[HSE] Ba2As2S5 (Pca21): calculated least direct gap = 2.01 eV, calculated band gap with spin-orbit coupling = 2.00 eV; vs experimental value: band gap 2.02 eV (powder, diffuse reflectance)